1. MoFeCoGe in F-43m: LDA magnetization M 0.57 μ_B/atom
2. ReFeGe (rhenium iron germanide) in P6₃/mmc, constrained to the MnFeGe lattice: MGGAC magnetization M 1.01 μ_B/atom
3. Y₂Co₃RuGe₄ (yttrium cobalt ruthenium germanide) in P4̄m2: MS0 (remark: doubtful) magnetization M 0.10 μ_B/atom
4. intermetallic Ni₇Zn in Fm3̄m: r²SCAN (remark: doubtful) magnetization M 0.53 μ_B/atom
5. PtMnO₂ (platinum manganese oxide) in R3̄m: PBEsol magnetization M 0.48 μ_B/atom
6. intermetallic MoFe₂Pt₃ in P4/mmm, -0.8% isotropic strain within the (001) plane: PBEsol magnetization M 1.07 μ_B/atom
7. Ca₂Ti₂As₂OCl₂ in I4/mmm, +1.5% isotropic strain within the (001) plane: r²SCAN magnetization M 0.18 μ_B/atom
8. CsRbOsCl₄Br₂ in I4̄m2: MS-PBEl magnetization M 0.22 μ_B/atom
9. L12 UIn₃: mBEEF magnetization M 0.00 μ_B/atom
10. BaSrTiRuO6 in F-43m, +4.5% uniaxial strain along [111]: r2SCAN+D3(BJ) magnetization M 0.20 μ_B/atom
11. Tl₂MnF₅ (thallium manganese fluoride) in P4/mmm: rSCAN magnetization M 0.50 μ_B/atom
12. NiNbGe₂ (nickel niobium germanide) in P4/nmm, in the ferromagnetic phase: OFR2 magnetization M 0.11 μ_B/atom
13. UPt₂Ge₂ (uranium platinum germanide) in P4/nmm: r²SCAN magnetization M 0.48 μ_B/atom
14. intermetallic MnPt₃Ni₁₂ in P4/mmm: BEEF-vdW magnetization M 0.76 μ_B/atom
15. V4FeSe4 in I4/m: r²SCAN (remark: doubtful) magnetization M 0.01 μ_B/atom
16. Fe8Al3 in R-3m, spins ferromagnetic: WC magnetization M 1.56 μ_B/atom
17. intermetallic WRuCo₄ in F4̄3m: rMS-RPBEl magnetization M 1.12 μ_B/atom
18. Hg₂CrAl₃O₈ (mercury chromium aluminum oxide) in R3̄m: r²SCAN magnetization M 0.21 μ_B/atom
19. SrVS₃ (strontium vanadium sulfide) in Pm3̄m, constrained to the SrSiS₃ lattice: LDA magnetization M 0.00 μ_B/atom
20. Fe7Ni in Fm-3m: PBEsol (remark: not the ground state; doubtful: a reported test of magnetic order or of stability may not show what is said of it) magnetization M 0.77 μ_B/atom
21. intermetallic Pu₂Pt₂Sn in P4/mbm: LDA magnetization M 2.02 μ_B/atom
22. CuFeBi in P4/nmm, +1.6% uniaxial strain along [001], other dimensions held: HISS magnetization M 0.91 μ_B/atom
23. Re₂VS₄Se₂ in P3m1: r2SCAN+D3(BJ) magnetization M 0.23 μ_B/atom
24. intermetallic Np₂Rh₂Al in P4/mbm: r²SCAN magnetization M 1.38 μ_B/atom
25. Fe2Co7Pd3 in Cm: HSE06 magnetization M 1.73 μ_B/atom
26. TiMo₂S₆ (titanium molybdenum sulfide) in P3̄1m, constrained to the TiSn₂S₆ lattice: HSE06 magnetization M 0.44 μ_B/atom
27. Tl₂LiMnH₆ (thallium lithium manganese hydride) in P3̄m1, 4 GPa: r²SCAN magnetization M 0.20 μ_B/atom
28. FeSbO₄ (iron antimonate) in I4₁md, in the ferromagnetic phase: SCAN magnetization M 0.50 μ_B/atom
29. Cs2MoBr5I in I4mm, -2.25% biaxial strain in the (001) plane: r²SCAN magnetization M 0.22 μ_B/atom
30. CrIrPd6 in P4/mmm: optB86b-vdW (remark: doubtful) magnetization M 0.24 μ_B/atom
31. TiCo2Sn in P4/mmm, -0.5% biaxial strain in the (001) plane: HSE06 (remark: doubtful) magnetization M 0.51 μ_B/atom [measured: unstrained TiCo2Sn (L2_1, Fm-3m): saturation moment per atom = 0.482 μB]
32. intermetallic CoPt₃ in C2/m, uud state: PBEsol magnetization M 0.23 μ_B/atom [measured: Co0.25Pt0.75 (Pm-3m): saturation moment per atom = 0.61 μB]